First-principles data

At the PET-OMat-S (machine-learned potential) level, CaPt2Cd [Fm-3m] shows a lowest optical phonon frequency at Γ (imaginary shown as negative) of 61.08 cm-1.

At the SCAN level, Co2PtNi [#65] (ε_[001] = -2.25%, uniaxial) shows a near-Fermi-level density of states (DOS, window half-width ≈ 0.2 eV) of 0.680 states/eV per atom, an average band velocity magnitude at E_F of 4.348 10⁵ m/s, an electron spin polarization in an energy window around E_F of -56.63 % and a highest spin magnetic moment among all atomic sites of 1.984 μB.

At the PW91 level, Sr3GaN3 [#176] shows a computed E_g (direct) of 0.734 eV.

At the SevenNet-l3i5 (machine-learned potential) level, Y2GeSiO7 [#8] shows a lowest optical phonon frequency at Γ (imaginary shown as negative) of 91.53 cm-1.

At the DFT-PBE level, zinc-blende SiSn (ε_[111] = +2%, uniaxial) shows an atomic volume of 28.3 Å^3/atom.

According to DFT-PBEsol, BaTi2HfO6 [R32] has an atomic volume of 12.0 Å^3/atom.

According to rev-vdW-DF2, ZnGeO2 [#12] (at a pressure of 1.5 GPa) has a d_max from Zn to its first coordination shell of 2.235 Å and a ΔV/V_0 of -1.946 %.

According to DFT-PBEsol, Zr5Al2C3 [#166] has a lowest optical phonon frequency at Γ (imaginary shown as negative) of 61.32 cm-1.

At the DFT-r2SCAN level, WCu5 [#182] shows an atomic volume of 12.4 Å^3/atom.

At the DFT-PBE level, CaCdSn2 [#123] (+2.4% biaxial strain parallel to (001)) (remark: without LO-TO splitting) shows a top zone-centre optical mode of 182 cm-1.

According to DFT-PBE, a nanosheet of Mg2Cd2I5Cl3 has a computed E_g (direct) of 2.218 eV.

At the DFT-PBE level, ZrV2W3 [#65] shows a computed VBM–CBM gap of 0.00 eV.

In the lab, unstrained Ti6BSi2 (P-62m) shows a volume of 14.86 Å³/atom (diffraction). At the DFT-PBE level, Ti6BSi2 [#189] (+1% biaxial strain parallel to (0001)) shows an atomic volume of 14.9 Å^3/atom.

According to DFT-PBEsol, CdZn5O6 [#8] (ε_[001] = -0.8%, uniaxial) has a unit-cell parameter a of 12.13 Å, a b-axis length of 3.291 Å, a length of lattice vector c of 7.766 Å, a mass per unit volume of 5.931 g/cm3, a mean nearest-neighbour (NN) spacing of 1.986 Å and a shortest O–neighbor distance in the first coordination shell of 1.948 Å.

At the PBE0@PBE level, a nanosheet of As2Te3 (arsenic tritelluride) (biaxial in-plane strain ε = +0.8%) shows a computed VBM–CBM gap of 1.50 eV.

At the DFT-PBE level, Cd2AsCl [#156] (-1.2% biaxial strain parallel to (0001)) shows a lowest optical phonon frequency at Γ (imaginary shown as negative) of 28.98 cm-1.